Formula & Symmetry & System & Functional & Result & observed \\
\hline
GeNb$_2$Si$_5$V & I4mm & - & DFT (PBE) & lattice constant a 3.260 Å; lattice constant c 24.55 Å; density 5.726 g/cm³; mean distance to the nearest neighbour 2.641 Å; shortest distance from Si to its first shell of neighbours 2.589 Å; longest distance from Si to its first shell of neighbours 2.821 Å & - \\
cadmium tin oxide (CdSnO$_2$) & P4mm & - & r2SCAN+rVV10 & lattice constant a 3.885 Å; lattice constant c 4.411 Å; density 6.565 g/cm³; mean distance to the nearest neighbour 2.185 Å & - \\
lithium manganese fluoride (LiMn$_2$F$_5$) & Cmcm & - & PBE+U & lattice constant a 4.129 Å; lattice constant b 10.51 Å; lattice constant c 10.46 Å & - \\
BiSbTe3 & Pmc21 & +0.8% biaxial strain in the (001) plane & PBE+D3(BJ) & lattice constant a 4.309 Å; lattice constant b 12.22 Å; lattice constant c 12.42 Å; density 7.248 g/cm³; mean distance to the nearest neighbour 2.960 Å; shortest distance from Sb to its first shell of neighbours 2.859 Å & - \\
cubic antiperovskite OSnSr$_3$ & - & - & DFT (PBEsol) & lattice constant a 5.099 Å; density 4.979 g/cm³; mean distance to the nearest neighbour 2.761 Å & a = 5.139 Å (cubic antiperovskite, single crystal, literature diffraction value), density 4.78 g/cm³ (perovskite type) \\
rutile NbO$_2$ & - & - & DFT-LDA & lattice constant a 4.886 Å; lattice constant c 2.875 Å; density 6.044 g/cm³; mean distance to the nearest neighbour 1.999 Å & a = 4.82, c = 2.98 Å (C4 (rutile type)), density 5.9 g/cm³ (rutile type) \\
B1 CsF & - & - & DFT (PBE) & lattice constant a 6.117 Å; density 4.409 g/cm³; mean distance to the nearest neighbour 3.058 Å & a = 6.01 Å (cF8), density 4.64 g/cm³ (single crystal) \\
GdMn2AlAs & I4mm & - & DFT (PBEsol) & lattice constant a 3.911 Å; lattice constant c 10.74 Å; density 7.457 g/cm³; mean distance to the nearest neighbour 2.530 Å & - \\